1. ordered BeSe₀.₅S₀.₅ (I4̄2d, #122): evGW0 calculated band gap 4.61 eV
2. Ba₃₁LaTi₇BN₃₂ (P1, #1): r²SCANh calculated band gap 1.79 eV
3. Zr₃SnO₈ (zirconium tin oxide) (P4̄3m, #215): r2SCAN meta-GGA calculated band gap 4.63 eV
4. Lu₂O₂Te (I4/mmm, #139): HSE06 hybrid DFT calculated band gap 1.24 eV
5. LiSi₂BO₆ (C2, #5): HSE06 hybrid DFT calculated band gap 7.85 eV
6. HfSn₄O₆ (hafnium tin oxide) (P4̄2₁c, #114): HSE06 hybrid DFT calculated band gap 3.14 eV
7. KZn₇Pd₇NbF₄₈ (P1, #1): r²SCAN0 calculated band gap 5.09 eV
8. MgB36N36 (P-3m1): r²SCAN+rVV10 calculated band gap 2.66 eV
9. MgCdZn2Se4 (I-4), start: r²SCAN: GW (G0W0@r²SCAN) calculated band gap 2.84 eV
10. BeGa₂₃Nb₅PO₄₈ (Cm, #8): r²SCANh calculated band gap 1.26 eV
11. In₂V₂O₇ (indium vanadium oxide) (Fd3̄m, #227): HSE06 hybrid DFT calculated band gap 1.94 eV
12. Li₂UMo₂O₁₀ (lithium uranium molybdenum oxide) (P1̄, #2): r2SCAN meta-GGA calculated band gap 2.82 eV
13. Sc₃Ge₆SbTe₁₂ (P1̄, #2): r²SCAN+rVV10 calculated band gap 0.58 eV
14. Be₂₇PoS₂₆ (F4̄3m, #216): HSE06 hybrid DFT calculated band gap 3.30 eV
15. Ag₂S (silver sulfide) (Pn3̄m, #224): HSE06 hybrid DFT calculated band gap 2.73 eV [expt.: Ag2S (P21/c): band gap = 0.92 eV (powder, diffuse reflectance spectroscopy)]
16. ordered Mg₀.₅Cd₁.₅Sb₄SiBr₈ (P3m1, #156): DD-r²SCANH with spin-orbit coupling calculated band gap 1.67 eV
17. NdNiSi (P4/nmm): r²SCAN+rVV10 (remark: 4f levels left out) calculated band gap 0.00 eV
18. Sb₂O₄(SO₄) (P2/c, #13): HSE06 hybrid DFT calculated band gap 3.65 eV
19. Ti-Cu-Hg compound Ti₂CuHg (P4/nmm, #129): r2SCAN meta-GGA calculated band gap 0.00 eV
20. MgZnO2 (Fd-3m): HSE06 hybrid DFT calculated band gap 4.57 eV [expt.: Mg0.5Zn0.5O (alloy): band gap = 4.5 eV (film, metastable solid solution)]
21. Cu2SiSe3 (Imm2): HSE06 hybrid DFT calculated band gap 0.52 eV
22. TlMgF3 (Fd-3m): HSE06 hybrid DFT calculated band gap 1.68 eV
23. Fe-Ta-Ga compound Fe₂TaGa (Fm3̄m, #225): HSE06 hybrid DFT calculated band gap 1.75 eV
24. Ca₄Zr₃W₄C₈ (calcium zirconium tungsten carbide) (C2/m, #12): r2SCAN meta-GGA calculated band gap 0.00 eV